First-principles data

Task: estimate the r²SCAN+rVV10 result for SrCuCo2F8 (space group #65).
Answer: volume 13 Å³ per atom

Q: What does MACE-MPA-0 (machine-learned potential) give for Mg2SeTe (space group I-42d)?
A: The volume is 30 Å³ per atom.

Task: estimate the GGA-PBEsol result for Pt5Cu3 (space group #166).
Answer: volume 14 Å³ per atom

Task: estimate the r²SCAN result for SnGe6Si (space group I-4).
Answer: volume 24 Å³ per atom

Q: What does GGA-PBEsol give for Ba2Y2O5 (space group C2/m)?
A: The volume is 17 Å³ per atom.

Q: What does MACE-MPA-0 (machine-learned potential) give for SrNiGe2 (space group Cmmm)?
A: The volume is 20 Å³ per atom.

Q: What does rVV10 give for UO2Cl2 (space group #166)?
A: The volume is 20 Å³ per atom.
Experiment gives UO2Cl2 (Pnma) a volume of 20.99 Å³/atom (diffraction).

Task: estimate the GGA-PBEsol result for K4LiCuAsSb (space group #8).
Answer: volume 31 Å³ per atom

Q: What does MACE-MPA-0 (machine-learned potential) give for Ti6CoNi5 (space group #12)?
A: The volume is 14 Å³ per atom.

Q: What does HSE give for BaZrO3 (space group #167)?
A: The volume is 15 Å³ per atom.
In experiments on BaZrO3 (Pm-3m), the volume is 14.73 Å³/atom (diffraction).

Q: What does r²SCAN give for MgCd3S3Se (space group #8)?
A: The volume is 26 Å³ per atom.

Task: estimate the GGA-PBEsol result for Ru2Co (space group #187).
Answer: volume 12 Å³ per atom

Task: estimate the GGA-PBEsol result for CuAl2Se4 (space group I-42m).
Answer: volume 23 Å³ per atom

Task: estimate the GGA-PBEsol result for Na3Ba3SbBi2 (space group P-62m).
Answer: volume 35 Å³ per atom

Task: estimate the GGA-PBEsol result for PbCd2Se3 (space group #15).
Answer: volume 24 Å³ per atom

Q: What does GGA-PBEsol give for Al4N3P (space group #156)?
A: The volume is 12 Å³ per atom.

Task: estimate the r²SCAN result for BaTaNb3O6 (space group #139).
Answer: volume 13 Å³ per atom

Task: estimate the PET-OMAD-S (machine-learned potential) result for Sc6As2SeS3 (space group C2).
Answer: volume 18 Å³ per atom

Task: estimate the GGA-PBEsol result for Cu4PdO8 (space group F-43m).
Answer: volume 11 Å³ per atom

Q: What does GGA-PBEsol give for La3Mo2WN6 (space group #12) (remark: doubtful: it relaxed to a cell whose proportions differ from the given one's by over 8%)?
A: The volume is 14 Å³ per atom.

Q: What does EAM (force field) give for TaW (space group #2)?
A: The volume is 17 Å³ per atom.

Q: What does PET-OMAD-S (machine-learned potential) give for Hf6Ti6Al3In (space group #42)?
A: The volume is 19 Å³ per atom.

Task: estimate the r²SCAN-L result for Hf2PtNiSi2 (space group #160).
Answer: volume 17 Å³ per atom

Task: estimate the GGA-PBEsol result for Y3Sc3AsS5 (space group Cm).
Answer: volume 19 Å³ per atom